{"formula": "orthorhombic nickel monosilicide", "sg": "Pnma, orthorhombic", "case": "-1% uniaxial strain parallel to [010]", "xc": "SevenNet-0 (machine-learned potential)", "V/N [A^3/atom]": 12.2, "measured": "unstrained NiSi (Pnma): volume 12.10 Å³/atom (diffraction)"}
{"formula": "AlBe", "sg": "P-6m2, hexagonal", "case": "at 8 GPa", "xc": "r²SCAN", "V/N [A^3/atom]": 11.8}
{"formula": "ordered W0.5Mo0.5Ru3", "sg": "P-6m2, hexagonal", "case": "(0001) in-plane biaxial strain of +2%", "xc": "GGA-PBEsol", "V/N [A^3/atom]": 14.2}
{"formula": "glaserite-type K1.5Na0.5SeO4", "sg": "P-3m1, trigonal", "case": "-1.5% uniaxial strain parallel to [1-100]", "xc": "r²SCAN", "V/N [A^3/atom]": 15.6, "measured": "unstrained K1.5Na0.5SeO4 (P-3m1): volume 16.29 Å³/atom (diffraction)"}
{"formula": "CdCl8Li6", "sg": "Fm-3m, cubic", "xc": "RPBE", "V/N [A^3/atom]": 20.6}
{"formula": "C3Si", "sg": "P-4m2, tetragonal", "case": "(001) in-plane biaxial strain of +1.5%", "xc": "Tersoff (force field)", "V/N [A^3/atom]": 9.0}
{"formula": "barium germanate", "sg": "Amm2, orthorhombic", "xc": "AM05", "V/N [A^3/atom]": 14.2}
{"formula": "Ba2BiO6Pb", "sg": "C2/m, monoclinic", "xc": "r²SCAN", "V/N [A^3/atom]": 16.2}
{"formula": "GeWO5", "sg": "Pmma", "xc": "GGA-PBE", "V/N [A^3/atom]": 11.1}
{"formula": "B3InN4", "sg": "Imm2, orthorhombic", "case": "at 3 GPa", "xc": "DFT-LDA", "V/N [A^3/atom]": 10.0}
{"formula": "Nb3WO8", "sg": "Cmmm", "case": "at 6 GPa", "xc": "PET-MAD-S 1.6 (machine-learned potential)", "V/N [A^3/atom]": 11.3}
{"formula": "SnSiGe2", "sg": "R3m", "xc": "SevenNet-0 (machine-learned potential)", "V/N [A^3/atom]": 25.5}
{"formula": "CdSe3Zn2", "sg": "P3m1, trigonal", "xc": "DFT-LDA", "V/N [A^3/atom]": 23.5}
{"formula": "S6Sn2Ti", "sg": "C2/m, monoclinic", "xc": "DFT-LDA", "V/N [A^3/atom]": 20.2}
{"formula": "demicheleite-(I) (BiSI)", "sg": "Pnma", "case": "-1.5% uniaxial strain along [100]", "xc": "r²SCAN+rVV10", "V/N [A^3/atom]": 30.7, "measured": "unstrained BiSI (Pnma): volume 29.62 Å³/atom (diffraction)"}
{"formula": "rock salt hafnium monocarbide", "xc": "r²SCAN", "V/N [A^3/atom]": 12.5}